{"compound": "monoclinic Na₄IrO₄", "space_group": "C2/m, monoclinic", "method": "vdW-DF-C09", "remark": "doubtful: it includes the strain energy of another functional's geometry", "energy of formation [eV per atom]": -1.40}
{"compound": "tetragonal YScIn₂N₄", "space_group": "P4/mmm, tetragonal", "system": "+2.4% isotropic strain within the (001) plane", "method": "rSCAN", "volume [Å³ per atom]": 13.3}
{"compound": "Zr4GaSiC2", "space_group": "P-6m2", "method": "PET-OMAD-S (machine-learned potential)", "shear modulus (Hill average) [GPa]": 84.81, "Young's modulus (Hill average) [GPa]": 209.9, "elastic constant C11 [GPa]": 235.5, "elastic constant C12 [GPa]": 74.68, "elastic constant C13 [GPa]": 87.95, "elastic constant C33 [GPa]": 229.0}
{"compound": "TaTi3S4Se4", "space_group": "P3m1", "method": "r²SCAN+D3(BJ)", "density of states within about 0.4 eV of the Fermi level [states/eV per atom]": 0.488, "shear modulus (Hill average) [GPa]": 21.61, "Young's modulus (Hill average) [GPa]": 55.70, "elastic constant C11 [GPa]": 155.7, "elastic constant C12 [GPa]": 51.39, "elastic constant C13 [GPa]": 13.78}
{"compound": "trigonal YAgTe₂", "space_group": "P3̄m1, trigonal", "method": "DFT (PBEsol)", "remark": "doubtful", "mean electronic relative permittivity": 15.99, "long-wavelength refractive index (mean over directions)": 3.998}
{"compound": "trigonal In₂AlN₂P", "space_group": "P3m1, trigonal", "method": "AM05", "energy of formation [eV per atom]": -0.24}
{"compound": "CsCl-type LiPd", "space_group": "Pm3̄m, cubic", "lab value": "volume 13.19 Å³/atom (diffraction)", "method": "HSE06 hybrid DFT", "volume [Å³ per atom]": 13.2}
{"compound": "monoclinic MgSbSe₂I", "space_group": "C2/m, monoclinic", "method": "PBEsol+D3(BJ)", "remark": "doubtful: it includes the strain energy of another functional's geometry", "energy of formation [eV per atom]": -0.80}
{"compound": "orthorhombic Zr₃Ir₂NiZnAl₂", "space_group": "Amm2, orthorhombic", "method": "HSE12s", "volume [Å³ per atom]": 16.6}
{"compound": "tetragonal Zr₄PdLi", "space_group": "P4/mmm, tetragonal", "method": "DFT (PBEsol)", "density of states within about 0.2 eV of the Fermi level [states/eV per atom]": 0.579, "shear modulus (Hill average) [GPa]": 38.87, "Young's modulus (Hill average) [GPa]": 99.08, "elastic constant C11 [GPa]": 150.9, "elastic constant C12 [GPa]": 48.45, "elastic constant C13 [GPa]": 59.98}
{"compound": "tetragonal Sc₂PdAg", "space_group": "P4/mmm, tetragonal", "method": "BEEF-vdW", "calculated band gap [eV]": 0.00}
{"compound": "ScRhS", "space_group": "F-43m", "method": "MACE-MPA-0 (machine-learned potential)", "elastic constant C11 [GPa]": 119.8, "elastic constant C12 [GPa]": 120.5, "elastic constant C44 [GPa]": -5.03}
{"compound": "tetragonal Ag₂InO₄", "space_group": "I4₁/a, tetragonal", "method": "SevenNet-0 (machine-learned potential)", "bulk modulus [GPa]": 119}
{"compound": "monoclinic Sc₄CB", "space_group": "P2/m, monoclinic", "method": "DFT (PBEsol)", "lowest optical phonon at the zone centre (negative if imaginary) [cm⁻¹]": 151.0}
{"compound": "monoclinic Na₂YBiO₄", "space_group": "P2/m, monoclinic", "method": "DFT (PBEsol)", "bulk modulus [GPa]": 81}
{"compound": "orthorhombic strontium hafnium oxide", "space_group": "Cmcm, orthorhombic", "lab value": "SrHfO3 (Pnma): band gap 6.1 eV (film, spectroscopic ellipsometry)", "method": "WC", "calculated smallest direct gap [eV]": 3.180}
{"compound": "Mg6Ti2NbPb3", "space_group": "C2/m", "method": "HISS", "volume [Å³ per atom]": 20.3}
{"compound": "orthorhombic NbMo₂", "space_group": "Cmcm, orthorhombic", "method": "r²SCAN+rVV10", "remark": "doubtful: it includes the strain energy of another functional's geometry", "energy of formation [eV per atom]": -0.12}
{"compound": "MgLaAl2", "space_group": "P4/mmm", "method": "SCAN", "remark": "doubtful", "mean Fermi velocity [10⁵ m/s]": 5.794}
{"compound": "IrRhAgGa", "space_group": "F-43m", "system": "on the lattice of IrRhZnGa", "method": "PET-OMAD-S (machine-learned potential)", "remark": "without LO-TO splitting", "top optical phonon [cm⁻¹]": 260}
{"compound": "hexagonal Zr₂PtPdSi₂", "space_group": "P6̄m2, hexagonal", "method": "PET-OMAD-S (machine-learned potential)", "lowest optical phonon at the zone centre (negative if imaginary) [cm⁻¹]": -132.4}
{"compound": "YMnPb", "space_group": "P63/mmc", "method": "DFT (PBEsol)", "remark": "without LO-TO splitting", "top optical phonon [cm⁻¹]": 193}
{"compound": "orthorhombic Ag₂GeTe₂S", "space_group": "Cmc2₁, orthorhombic", "method": "B1WC", "calculated band gap [eV]": 0.73}
{"compound": "monoclinic CaZn₂PCl₃", "space_group": "Pm, monoclinic", "method": "r2SCAN meta-GGA", "mean distance from the Cl site to its first shell of neighbours [Å]": 2.525}